Compound & Symmetry & System & Functional & Bulk modulus [GPa] & expt. \\
\hline
α-Ti & P6_3/mmc & - & PBE & 114 & bulk modulus 105.1 GPa (isothermal) \\
WMoAgAl5 & P4/mmm & - & EAM (force field) & 71 & - \\
PdTe2 & P-3m1 & at p = 2 GPa & PET-OMAD-S (machine-learned potential) & 87 & PdTe2 (trigonal layered CdI2-type, P-3m1): bulk modulus 59 GPa (powder, 300 K, high-pressure XRD) \\
rutile SnO2 & - & - & PBEsol & 190 & bulk modulus 203 GPa (polycrystal, ultrasonic) \\
Ta3TiC4 & Pm-3m & - & PET-OMAD-S (machine-learned potential) & 290 & - \\
InGaP2 & P4/mmm & - & PBEsol & 89 & - \\
NbZrN2 & P4/nmm & - & SevenNet-0 (machine-learned potential) & 268 & - \\
L12 Pt3In & Pm-3m & - & PET-OMAD-S (machine-learned potential) & 203 & - \\